## Ta3NbC4 (space group Cmmm)
DFT-PBEsol results
density of states within about 0.4 eV of the Fermi level: 0.318 states/eV per atom
energy relative to the I4/mmm order: -0.830 meV/atom

## Au4AlGa3O8 (space group P-3m1)
revPBE+D3(BJ) results
remark: doubtful
density of states within about 0.4 eV of the Fermi level: 0.049 states/eV per atom

## CoNiSi4 (space group R-3m), -2.4% biaxial strain in the (11-20) plane
DFT-PBE results
density of states within about 0.4 eV of the Fermi level: 0.212 states/eV per atom
energy relative to the unstrained cell: 15.95 meV/atom
mean in-plane stress, positive in tension: -8.480 GPa

## In6AlGaP8 (space group Amm2)
rSCAN results
remark: doubtful
density of states within about 0.4 eV of the Fermi level: 0.387 states/eV per atom

## Al4ZrC4 (space group P-3m1), +3% shear strain between [11-20] and [0001]
DFT (r2SCAN) results
density of states within about 0.4 eV of the Fermi level: 0.104 states/eV per atom
energy relative to the unstrained cell: 4.110 meV/atom
shear stress: 3.756 GPa

## Hf2TiNbN4 (space group P2/m)
DFT-PBE results
density of states within about 0.4 eV of the Fermi level: 0.376 states/eV per atom

## Ge11C (space group Cm)
GFN1-xTB (tight binding) results
density of states within about 0.4 eV of the Fermi level: 0.129 states/eV per atom

## Ba3Ru2O7 (space group I4/mmm)
DFT (LDA) results
density of states within about 0.4 eV of the Fermi level: 0.672 states/eV per atom
spin polarisation near the Fermi level: -0.35 %

## Ti3W9Al4 (space group C2), +1.6% biaxial strain in the (001) plane, other dimensions held
DFT-PBE results
density of states within about 0.4 eV of the Fermi level: 0.741 states/eV per atom
energy relative to the unstrained cell: 12.18 meV/atom
mean in-plane stress, positive in tension: 7.720 GPa

## SrCoSO2 (space group P4/mmm)
DFT-PBE results
density of states within about 0.4 eV of the Fermi level: 0.729 states/eV per atom
largest spin moment on one atom: 1.951 μB

## Hf3Ta3Al6C10 (space group P-3m1), on the lattice of Hf3Zr3Al6C10
DFT-PBEsol results
density of states within about 0.4 eV of the Fermi level: 0.188 states/eV per atom

## ZrNbO4 (space group P21/m)
DFT-PBE results
remark: doubtful
density of states within about 0.4 eV of the Fermi level: 0.541 states/eV per atom

## Ta2C (space group Fd-3m)
DFT-PBEsol results
density of states within about 0.4 eV of the Fermi level: 0.655 states/eV per atom

## FeZnO2 (space group C2/m)
revPBE results
remark: not the ground state; doubtful
density of states within about 0.4 eV of the Fermi level: 0.567 states/eV per atom

## WTiAl10 (space group P312)
MS2 results
remark: doubtful
density of states within about 0.4 eV of the Fermi level: 0.445 states/eV per atom

## AuCu3Sn4 (space group Pmma)
DFT (LDA) results
density of states within about 0.4 eV of the Fermi level: 0.343 states/eV per atom

## CdMnPI (space group Cm), +2% biaxial strain in the (001) plane
DFT-PBEsol results
density of states within about 0.4 eV of the Fermi level: 0.403 states/eV per atom
largest spin moment on one atom: 3.235 μB
energy relative to the unstrained cell: 1.999 meV/atom
mean in-plane stress, positive in tension: 0.616 GPa

## Co4NiSi10 (space group Immm)
DFT-PBEsol results
density of states within about 0.4 eV of the Fermi level: 0.278 states/eV per atom

## tungsten triselenide (WSe3) (space group P6/mmm)
DFT (r2SCAN) results
density of states within about 0.4 eV of the Fermi level: 0.653 states/eV per atom

## Ru2Co5Ge2Si2 (space group P3m1)
WC results
density of states within about 0.4 eV of the Fermi level: 1.018 states/eV per atom
spin polarisation near the Fermi level: -18.78 %
largest spin moment on one atom: 1.290 μB

## Sb (space group Pm-3m)
rev-vdW-DF2 results
remark: doubtful
density of states within about 0.4 eV of the Fermi level: 0.495 states/eV per atom

## TaW3S7Te (space group Cm)
vdW-DF-cx results
density of states within about 0.4 eV of the Fermi level: 0.253 states/eV per atom

## Ta3Zr2CrN6 (space group P3m1)
LAK results
density of states within about 0.4 eV of the Fermi level: 0.322 states/eV per atom
spin polarisation near the Fermi level: 12.23 %
largest spin moment on one atom: 2.698 μB

## β-cobalt metal, spins alternating (001) planes
DFT (LDA) results
density of states within about 0.4 eV of the Fermi level: 2.147 states/eV per atom
largest spin moment on one atom: 0.000 μB
observed: Co (cubic close-packed (fcc), nanocrystalline, Fm-3m): ordered moment 1.8 μB (film, 21.6 nm, for Co, 300 K, SQUID magnetometry)

## Mg5Zn (space group P2/m)
LAK results
remark: doubtful
density of states within about 0.4 eV of the Fermi level: 0.302 states/eV per atom

## Ti2NbN3 (space group Pmmm), +2.25% shear strain between [001] and [010]
rSCAN results
density of states within about 0.4 eV of the Fermi level: 0.431 states/eV per atom

## Pb5Ge2Si5 (space group P3m1), at 8 GPa
DFT (LDA) results
density of states within about 0.4 eV of the Fermi level: 0.356 states/eV per atom

## Fe7CoPdNi5 (space group P4mm), -1.5% biaxial strain in the (001) plane
DFT-PBEsol results
density of states within about 0.4 eV of the Fermi level: 0.933 states/eV per atom
spin polarisation near the Fermi level: -22.77 %
largest spin moment on one atom: 2.607 μB
energy relative to the unstrained cell: 3.657 meV/atom
mean in-plane stress, positive in tension: -3.465 GPa

## Zr10Al6O (space group P-31m)
DFT (r2SCAN) results
density of states within about 0.4 eV of the Fermi level: 0.802 states/eV per atom

## HfWTi2O8 (space group P-4m2), +2% biaxial strain in the (110) plane
DFT-PBE results
remark: doubtful
density of states within about 0.4 eV of the Fermi level: 0.441 states/eV per atom
spin polarisation near the Fermi level: 49.26 %

## Fe3CoNi8 (space group P2/m), +2.25% uniaxial strain along [001], other dimensions held
DFT (r2SCAN) results
density of states within about 0.4 eV of the Fermi level: 0.570 states/eV per atom
spin polarisation near the Fermi level: -48.80 %
largest spin moment on one atom: 3.223 μB

## Ti6NbN7 (space group R-3m), -0.75% uniaxial strain along [0001]
DFT (r2SCAN) results
density of states within about 0.4 eV of the Fermi level: 0.419 states/eV per atom